DFT results

At the HSEsol level, a (100)-oriented surface of TiTaCu in P4/nmm (thickness t = 9.5 Å) shows an electronic density of states near the Fermi level (within about 0.2 eV) of 0.677 states/eV per atom.
At the DFT (LDA) level, the (0001) surface of Fe2Co2Ge in R-3m (8.2 Å film) shows an electronic density of states near the Fermi level (within about 0.2 eV) of 0.586 states/eV per atom, a DOS spin polarization near E$_F$ of -32.68 % and a maximum atom-resolved spin moment of 2.807 Bohr magnetons.
At the HSEsol level, a (010)-oriented surface of Al$_4$PAsSb$_2$ in Cm (thickness t = 4.1 Å) shows an electron affinity (EA) of 3.58 eV.
According to optB88-vdW, a (0001)-oriented surface of Zr$_3$N$_2$ in R$\bar{3}$c (thickness t = 7.8 Å) (remark: doubtful: it includes the strain energy of another functional's geometry) has a surface formation energy of 2.65 J m-2.
At the r²SCAN+D3(BJ)-ATM level, GaAl$_3$As$_2$Sb$_2$ in P$\bar{4}$m2 shows a calculated largest spacing between adjacent energy levels near the Fermi level of 1.226 eV and a calculated electronic gap between occupied and empty levels of 1.226 eV.
According to DFT-HSE06, a (11$\bar{2}$0)-oriented surface of TiNbMo in P3m1 (thickness t = 8.9 Å) (remark: doubtful: it includes the strain energy of another functional's geometry) has a surface formation energy of 2.41 J m-2.
At the DFT-r2SCAN level, neutral antisite strontium on the titanium sublattice in Sr$_2$TiPd$_3$As$_4$ in P$\bar{4}$m2 (supercell of 40 atoms) shows an electronic density of states near the Fermi level (within about 0.4 eV) of 0.321 states/eV per atom.
At the DFT-PBEsol level, K4LiCuAsSb in Cm shows a VRH shear modulus G of 9.26 GPa, an E$_{VRH}$ of 23.90 GPa, a highest Gamma-point phonon wavenumber of the calculated cell of 456.4 1/cm, a ΔH$_{mix}$ relative to K$_4$Cu$_2$AsSb (Amm2) and K$_4$Li$_2$AsSb (Amm2) of -6.306 meV/atom, a Hill-averaged Poisson ratio of 0.291 and a polycrystalline longitudinal sound velocity of 3.307 km/s.
At the sX-LDA level, a (001)-oriented surface of SrPb$_2$F$_6$ in Immm (thickness t = 12.4 Å) shows an electron affinity (EA) of 2.07 eV.
According to DFT-r2SCAN, the neutral oxygen interstitial in FeCo$_{14}$Ge in P4/mmm (supercell of 32 atoms) has an electronic density of states near the Fermi level (within about 0.4 eV) of 0.794 states/eV per atom, a DOS spin polarization near E$_F$ of -64.53 %, a net μ$_{spin}$ per cell of 53.34 Bohr magnetons and a maximum atom-resolved spin moment of 2.781 Bohr magnetons.
According to DFT (LDA), a neutral N interstitial in Y9Al3N2 in P-3m1 (28-atom cell) has an electronic density of states near the Fermi level (within about 0.4 eV) of 0.523 states/eV per atom.
According to DFT (LDA), molybdenum-site ruthenium in MoP$_2$ in Cmc2$_1$ (substitution level 1/12) (remark: doubtful: it includes the strain energy of another functional's geometry) has an energy of substitution of 0.85 eV.
According to DFT-HSE06, ordered Ta$_{0.8}$Nb$_{0.2}$ in I4/m (remark: doubtful: it includes the strain energy of another functional's geometry) has a formation energy from the elements of -0.01 eV atom⁻¹.
At the DFT-r2SCAN level, RhPdZnGa in F$\bar{4}$3m shows a formation energy from the elements of -0.63 eV atom⁻¹.
At the DFT-r2SCAN level, a (110)-oriented surface of Heusler ZrNi$_2$Ga in Fm$\bar{3}$m (thickness t = 4.3 Å) shows a surface formation energy of 1.66 J m-2.
At the optPBE-vdW level, Pt substituting for Cu (6-fold site) in LaCu7O12 in Im-3 (1 in 14) shows an electronic density of states near the Fermi level (within about 0.4 eV) of 0.492 states/eV per atom.
According to MS2, Pb2SiGeO6 in Fm-3m has a volume per atom of 10.7 Å³ per atom.
Experiment gives Ba2BiTaO6 (R-3) a band gap of 3.2 eV (film, 40 nm, optical absorption). According to DD-r²SCANH, rhombohedral double perovskite Ba$_2$BiTaO$_6$ has a calculated largest spacing between adjacent energy levels near the Fermi level of 4.157 eV and a calculated electronic gap between occupied and empty levels of 4.157 eV.
At the r²SCAN+SOC level, the (001) surface of SrPtIn in P213 (10.5 Å film) (remark: doubtful: it includes the strain energy of another functional's geometry) shows a surface formation energy of 0.81 J m-2.
At the PET-MAD-S 1.6 (machine-learned potential) level, a (001)-oriented surface of ZrTa$_5$Ru$_6$ in P2/m (thickness t = 20.4 Å) shows a surface formation energy of 2.48 J m-2.
At the rev-vdW-DF2 level, Cu3AsS4 in P-43m shows an electronic density of states near the Fermi level (within about 0.4 eV) of 0.389 states/eV per atom.
At the evGW@r²SCAN level, Mg$_4$SnSiO$_8$ in P3m1 shows a calculated largest spacing between adjacent energy levels near the Fermi level of 6.458 eV and a calculated electronic gap between occupied and empty levels of 6.458 eV.
At the DFT-PBEsol level, a (001)-oriented surface of ordered Hf$_{0.8}$Ti$_{0.2}$N in I4/m (thickness t = 4.5 Å) shows a work function Φ of 2.87 eV.
At the MACE-MPA-0 (machine-learned potential) level, Mn$_2$Fe$_3$Pt$_2$Ni$_3$ in P4mm (remark: not the ground state; without LO-TO splitting) shows a highest Γ-point phonon frequency of 240 1/cm.